Simulation summary

## tetragonal AgSe4Zr2 (I41/amd), silver-site gold, 1 in 4
r²SCAN results
lattice constant a: 7.911 Å
c-axis length: 11.24 Å
average distance from the impurity site to the 4 nearest atoms: 2.562 Å
change in average atomic volume: -0.270 %

## tetragonal AlTa2W (P4/mmm)
r²SCAN results
lattice constant a: 3.334 Å
c-axis length: 6.038 Å

## rhombohedral AgO2Tl (R-3m)
r²SCAN results
lattice constant a: 3.427 Å
c-axis length: 19.20 Å
experimental value: a = 3.568, c = 18.818 Å (3-layer polytype, powder)

## orthorhombic NiPdY6 (Pmc21)
r²SCAN results
lattice constant a: 9.765 Å
unit cell dimension b: 6.466 Å
c-axis length: 6.925 Å

## trigonal CaCl6CsSb (P312), antimony-site lead, 16.7% Pb
r²SCAN results
lattice constant a: 7.095 Å
c-axis length: 7.643 Å
average distance from the impurity site to the 6 nearest atoms: 2.902 Å
change in average atomic volume: 0.244 %

## BaAl4S7 (P1)
HSE results
lattice constant a: 5.915 Å
unit cell dimension b: 6.260 Å
c-axis length: 14.98 Å

## orthorhombic As4Ga3In3Sb2 (Pmm2), antimony-site silicon (next to 4 In), 1 in 4
r²SCAN results
lattice constant a: 4.199 Å
unit cell dimension b: 4.202 Å
c-axis length: 18.33 Å
average distance from the impurity site to the 4 nearest atoms: 2.593 Å
change in average atomic volume: -2.398 %

## Nb4GaSb2 (I4/mcm)
r²SCAN results
lattice constant a: 10.48 Å
c-axis length: 4.981 Å
density ρ: 8.311 g cm⁻³
mean nearest-neighbor separation: 2.709 Å
minimum nearest-neighbour distance: 2.491 Å

## triclinic As2PS3Y6 (P-1), sulfur-site bromine (site 2 of 2), 1 in 9
r²SCAN results
lattice constant a: 4.018 Å
unit cell dimension b: 8.022 Å
c-axis length: 8.974 Å
average distance from the impurity site to the 6 nearest atoms: 2.993 Å
change in average atomic volume: 0.997 %

## Ta5Nb3C8 (P4/mmm)
r²SCAN results
lattice constant a: 6.330 Å
c-axis length: 4.456 Å

## MgBiS2Br (C2/m)
HSE results
lattice constant a: 12.77 Å
unit cell dimension b: 3.920 Å
c-axis length: 9.627 Å
density ρ: 5.200 g cm⁻³
mean nearest-neighbor separation: 2.587 Å
β (conventional cell): 91.56 °

## NiCuSn6 (R-3), Co substituting for Ni, 1 in 4
r²SCAN results
lattice constant a: 6.210 Å
c-axis length: 16.52 Å
average distance from the impurity site to the 6 nearest atoms: 2.502 Å
change in average atomic volume: 0.068 %

## hexagonal manganese metal (P6/mmm)
GGA-PBEsol results
lattice constant a: 3.851 Å
c-axis length: 2.426 Å
density ρ: 8.786 g cm⁻³
mean nearest-neighbor separation: 2.291 Å
mean bond length at the Mn site for 11-fold coordination: 2.457 Å
experimental value: Mn (complex cubic, I-43m): density 7300 kg/m³ (293 K)

## Li2O (Pnma), Se substituting for O, 1 in 16
HSE results
lattice constant a: 5.149 Å
unit cell dimension b: 3.181 Å
c-axis length: 5.959 Å
average distance from the impurity site to the 7 nearest atoms: 2.341 Å
change in average atomic volume: 7.874 %

## Ca2Ag5Zn2 (P4/mmm)
r²SCAN results
lattice constant a: 4.312 Å
c-axis length: 9.751 Å

## Mo2S5TeW, ultrathin sheet
HSE results
lattice constant a: 3.211 Å
unit cell dimension b: 16.61 Å
out-of-plane distance between the outermost atoms: 3.524 Å

## tetragonal Pd5TaZn4 (P4/mmm)
r²SCAN results
lattice constant a: 2.858 Å
c-axis length: 17.57 Å
density ρ: 11.27 g cm⁻³
mean nearest-neighbor separation: 2.659 Å
minimum nearest-neighbour distance: 2.633 Å

## BaPdNiGa (R3m), Zn substituting for Pd, 1 in 8
r²SCAN results
lattice constant a: 4.316 Å
c-axis length: 16.70 Å
average distance from the impurity site to the 6 nearest atoms: 2.517 Å
change in average atomic volume: 0.305 %

## orthorhombic Al3Au2HfPtZr2 (Amm2), gold-site indium, 1 in 8
r²SCAN results
lattice constant a: 4.123 Å
unit cell dimension b: 11.70 Å
c-axis length: 6.810 Å
average distance from the impurity site to the 9 nearest atoms: 2.880 Å
change in average atomic volume: 0.760 %

## chalcopyrite magnesium silicon phosphide (I-42d), magnesium-site sodium, 1 in 16
r²SCAN results
lattice constant a: 5.764 Å
c-axis length: 10.08 Å
average distance from the impurity site to the 4 nearest atoms: 2.682 Å
change in average atomic volume: 0.401 %

## rhombohedral boron nitride
r2SCAN+rVV10 results
lattice constant a: 2.500 Å
experimental value: a = 2.504, c = 10.01 Å (r-BN)

## monoclinic IrLa8Pt2Ru (P2/m), platinum-site gold, 1 in 8
GGA-PBEsol results
lattice constant a: 6.705 Å
unit cell dimension b: 8.492 Å
c-axis length: 6.811 Å
average distance from the impurity site to the 6 nearest atoms: 3.017 Å
change in average atomic volume: 0.144 %

## rhombohedral PdPt2RhSc4 (R-3m)
r²SCAN results
lattice constant a: 4.619 Å
c-axis length: 22.64 Å

## tetragonal lead monoxide (I4/m)
r2SCAN+rVV10 results
lattice constant a: 10.19 Å
c-axis length: 3.454 Å